First-principles data

| compound | space group | lab value | functional | mean atomic volume [A^3/atom] |
|---|---|---|---|---|
| tetragonal CoGa3 | P4_2/mnm | volume = 15.64 Å³/atom (diffraction) | LDA | 14.8 |